First-principles data

tetragonal LiFeI$_{4}$ in No. 82 | r²SCAN50 | theoretical E$_{gap}$: 5.2 eV
orthorhombic LaYPt$_{2}$ in No. 38, (001) in-plane biaxial strain of +0.8% | r²SCAN+SOC | volume: 24 Å³ per atom
CdBe3S3Se in Pmm2 | PBEsol | bulk modulus B$_{0}$: 82 GPa
monoclinic ScAlBi$_{2}$O$_{6}$ in No. 8 | r2SCAN | harmonic mean of the directional hole effective masses: 3.036 m0 | highest Γ-point phonon frequency of the simulation cell: 598.5 cm⁻¹
Zr2Si2TeSe in P4mm | PBEsol | volume: 20 Å³ per atom
Cu2ZnSiSe2Te2 in Fmm2, +1% uniaxial strain along [001] | PBEsol | lowest optical phonon frequency at Γ (imaginary shown as negative): 51.47 cm⁻¹
zincblende AlP in No. 216, (111) in-plane biaxial strain of +3% | r2SCAN | theoretical E$_{gap}$: 1.7 eV; vs lab value: unstrained AlP (zincblende, F-43m): band gap 2.45 eV (298 K, indirect)
chalcopyrite ZnGeAs$_{2}$ in No. 122, (110) in-plane biaxial strain of +3.6%, no out-of-plane cell relaxation | r2SCAN | strain energy: 28.70 meV per atom | average in-plane stress (tensile positive): 5.219 GPa
orthorhombic BiSbS$_{2}$F$_{2}$ in No. 31 | HSE06+D3(BJ) | volume: 18 Å³ per atom
tetragonal NiCu$_{2}$In in No. 123 | PBEsol | density of states within about 0.2 eV of the Fermi energy: 0.479 states/eV per atom | Fermi-surface average of v$_{F}$: 5.969 10⁵ m/s | shear modulus (VRH average): 51.03 GPa | modulus of elasticity (Hill average): 137.4 GPa | second-order elastic constant C$_{11}$: 186.3 GPa | second-order elastic constant C$_{12}$: 143.8 GPa
Sn4S7Te in R3m | PET-OMat-S (machine-learned potential) (remark: without LO-TO splitting) | highest phonon wavenumber at q = 0 (without LO–TO splitting): 292 cm⁻¹
trigonal CMo$_{2}$ in No. 164, (10$\bar{1}$0) in-plane biaxial strain of +1.5%, no out-of-plane cell relaxation | PET-OMAD-S (machine-learned potential) (remark: without LO-TO splitting) | highest phonon wavenumber at q = 0 (without LO–TO splitting): 621 cm⁻¹
Y3Li2Ag in P4/mmm | r2SCAN | heat of formation: 0.0 eV atom⁻¹
orthorhombic ScInSe$_{2}$ in No. 38 | r2SCAN | bulk modulus B$_{0}$: 52 GPa
monoclinic RbKTl$_{2}$S$_{2}$ in No. 6 | SevenNet-0 (machine-learned potential) (remark: doubtful: it relaxed to a cell whose proportions differ from the given one's by over 8%) | energy of mixing ΔE$_{mix}$ (reference states: RbTlS and KTlS, both in space group P3m1): 2.902 meV per atom
VB2 in R-3m, +1.6% uniaxial strain along [0001] | PBEsol | volume: 8 Å³ per atom; vs lab value: unstrained VB2 (P6/mmm): volume 7.93 Å³/atom (295 K, diffraction)
cubic GeSi$_{7}$ in No. 215, +1.2% uniaxial deformation along [111] | WC | theoretical smallest direct gap: 0.267 eV
MgLaNi2P2 in P-3m1, -1.5% biaxial strain in the (11-20) plane | MACE-MPA-0 (machine-learned potential) | strain energy: 3.961 meV per atom | average in-plane stress (tensile positive): -2.624 GPa
orthorhombic KBiTi$_{2}$O$_{6}$ in No. 25 | r2SCAN | volume: 13 Å³ per atom
rhombohedral HfCuNi$_{3}$Zn in No. 160 | r2SCAN | volume: 13 Å³ per atom
tetragonal CuGeP$_{2}$ in No. 122 | PET-OMAD-S (machine-learned potential) | heat of formation: -0.1 eV atom⁻¹
orthorhombic Ta$_{2}$V$_{3}$ in No. 69 | GAM | density of states within about 0.2 eV of the Fermi energy: 1.578 states/eV per atom
MgHe2TiF6 in Fm-3m | LDA | heat of formation: -3.0 eV atom⁻¹
BaZnO2 in Cmcm, at 10 GPa | PBEsol (remark: without LO-TO splitting) | highest phonon wavenumber at q = 0 (without LO–TO splitting): 698 cm⁻¹
trigonal HfSeTe in No. 156, at 6 gigapascals | r²SCAN+D3(BJ)-ATM+SOC | theoretical E$_{gap}$: 0.0 eV
tetragonal LaCoAl$_{5}$ in No. 123 | r2SCAN | a: 4.279 angstrom | c-axis length: 7.054 angstrom | crystal density: 4.278 g/cm^3 | mean NN distance: 2.645 angstrom | smallest first-neighbour distance of cobalt: 2.493 angstrom | longest Co–X distance (X = first-shell neighbor): 2.493 angstrom
hexagonal NiTaP$_{2}$ in No. 194 | LDA | heat of formation: -0.8 eV atom⁻¹
orthorhombic Pd$_{4}$ZnCuAl$_{2}$ in No. 65 | N12 | volume: 14 Å³ per atom
tetragonal TiCu$_{4}$Al$_{3}$ in No. 123 | HSE06 | volume: 13 Å³ per atom
ZrIr2Cu in P4/mmm | HSE06 | heat of formation: -0.6 eV atom⁻¹
Ba5Sb4O15 in P-3m1 | r²SCAN+D3(BJ) | electron effective mass: 0.23 m0
tetragonal TiMoCu in No. 129, (100) in-plane biaxial strain of +1.5% | r2SCAN | c-axis length: 8.961 angstrom | crystal density: 7.787 g/cm^3 | mean NN distance: 2.638 angstrom | smallest first-neighbour distance of titanium: 2.651 angstrom | longest Ti–X distance (X = first-shell neighbor): 2.755 angstrom | perpendicular strain ε$_{⊥}$ along the (100) normal: -1.135 %